First-principles data

NaAg2Y3F12 (space group P3, #143) | r²SCAN | cell volume per atom: 12.5 Å^3/atom
MgAl2SnSb4 (space group I-4, #82) | r2SCAN+rVV10 | cell volume per atom: 31.6 Å^3/atom
MgGa2S4 (space group I-42m) | r2SCAN+rVV10 | cell volume per atom: 21.6 Å^3/atom [observed: MgGa2S4 (C2/c): volume 20.81 Å³/atom (diffraction)]
TiAl3-type NbGa3 | r2SCAN+rVV10 | cell volume per atom: 15.5 Å^3/atom [observed: volume 15.69 Å³/atom (diffraction)]
Ta6NiOs (space group Pm-3, #200) | r²SCAN | cell volume per atom: 16.6 Å^3/atom
KAcTe2 (space group R-3m) | r2SCAN+rVV10 | cell volume per atom: 40.8 Å^3/atom
MoTe2O7 (space group P21/c, #14) | r2SCAN+rVV10 | cell volume per atom: 14.4 Å^3/atom [observed: volume 14.51 Å³/atom (diffraction)]
Li2PbGeS3 (space group R3m) | r²SCAN | cell volume per atom: 20.1 Å^3/atom
IrZn (space group P-6m2) | r²SCAN | cell volume per atom: 13.8 Å^3/atom
V8Si9As7 (space group P4mm, #99) | r²SCAN | cell volume per atom: 14.2 Å^3/atom
Ag2BiO4 (space group I41/a, #88) | r²SCAN | cell volume per atom: 13.3 Å^3/atom
Ho3Ga5 (space group Cmcm) | r2SCANh | cell volume per atom: 20.5 Å^3/atom
Nb2Cr3Ni7P11S2 (space group P3m1) | r²SCAN | cell volume per atom: 13.7 Å^3/atom
TaNiGe (space group Pnma, #62) | OFR2 | cell volume per atom: 13.8 Å^3/atom
Zr2Si3Sb (space group Cmcm, #63) | r²SCAN | cell volume per atom: 18.5 Å^3/atom
Os5Cu2Zn2H (space group P-3m1, #164) | r²SCAN | cell volume per atom: 12.8 Å^3/atom
Sc3SiB4 (space group Pmmm, #47) | r²SCAN | cell volume per atom: 11.7 Å^3/atom
Nb4Co5Sb5 (space group I-4, #82) | r2SCAN+rVV10 | cell volume per atom: 18.0 Å^3/atom
VAs2O5 (space group C2/c, #15) | r2SCAN+U | cell volume per atom: 14.3 Å^3/atom
ZrRh (space group Cmcm) | r²SCAN | cell volume per atom: 18.0 Å^3/atom [observed: ZrRh (Pm-3m): volume 17.89 Å³/atom (diffraction)]
Mg2As2O7 (space group P21/c, #14) | LDA | cell volume per atom: 11.0 Å^3/atom [observed: Mg2As2O7 (C2/m): volume 11.77 Å³/atom (diffraction)]
Na3Ba4AgTe4F4 (space group P-42m) | r2SCAN+rVV10 | cell volume per atom: 26.3 Å^3/atom
Ti4AlB5 (space group Cmcm) | LDA | cell volume per atom: 9.9 Å^3/atom
GeS (space group Pm, #6) | r2SCAN+rVV10 | cell volume per atom: 20.9 Å^3/atom [observed: GeS (Pnma): volume 20.48 Å³/atom (diffraction)]